{"compound": "PbGe3", "space_group": "P-4m2", "method": "LAK", "calculated band gap [eV]": 0.00}
{"compound": "YNbO₄ (yttrium niobate)", "space_group": "P2/c, No. 13", "system": "pressurized to 5 GPa", "method": "HSE", "calculated band gap [eV]": 5.01, "experiment": "YNbO4 (monoclinic fergusonite, C2/c) at ambient pressure: band gap 4.55 eV (powder, UV-vis diffuse reflectance)"}
{"compound": "SnGeSSe", "space_group": "R3m, No. 160", "system": "biaxially strained by +3% in the (0001) plane", "method": "HSE", "calculated band gap [eV]": 0.58}
{"compound": "CsIrSe₂", "space_group": "R3m, No. 160", "method": "LAK", "calculated band gap [eV]": 1.54}
{"compound": "TaW₂B₆", "space_group": "R3̄m, No. 166", "method": "WC", "calculated band gap [eV]": 0.00}
{"compound": "ScNiAl₂", "space_group": "Cmcm, No. 63", "method": "HSE", "calculated band gap [eV]": 0.00}
{"compound": "Sb₄GaPAs₄", "space_group": "R3m, No. 160", "method": "BEEF-vdW", "remark": "doubtful: it relaxed to a cell whose proportions differ from the given one's by over 8%", "calculated band gap [eV]": 0.00}
{"compound": "ScAlTa₂O₈", "space_group": "Imm2, No. 44", "method": "r²SCAN", "calculated band gap [eV]": 3.33}
{"compound": "CaSn₃O₄", "space_group": "P6̄2c, No. 190", "method": "GGA-PBEsol", "calculated band gap [eV]": 1.28}
{"compound": "Mg₂HgGe", "space_group": "Fm3̄m, No. 225", "method": "GGA-PBEsol", "calculated band gap [eV]": 0.00}
{"compound": "WPt₂Ni₂", "space_group": "C2/m, No. 12", "method": "PBEsol+DMFT", "calculated band gap [eV]": 0.00}
{"compound": "LaScP", "space_group": "I4/mmm, No. 139", "method": "r2SCAN-L", "remark": "doubtful: the cell isn't fully relaxed", "calculated band gap [eV]": 0.00}
{"compound": "Be2F3I", "space_group": "Cm", "method": "optB88-vdW+U", "calculated band gap [eV]": 4.69}
{"compound": "WRh₄", "space_group": "I4/mmm, No. 139", "method": "HSE", "calculated band gap [eV]": 0.00}
{"compound": "AlInGa₂As₃Sb", "space_group": "Amm2, No. 38", "system": "biaxially strained by +3% in the (001) plane", "method": "HISS+SOC", "calculated band gap [eV]": 0.51}
{"compound": "CuPN₂", "space_group": "I4̄2d, No. 122", "system": "biaxially strained by -2.4% in the (110) plane", "method": "CAM-B3LYP", "calculated band gap [eV]": 6.50}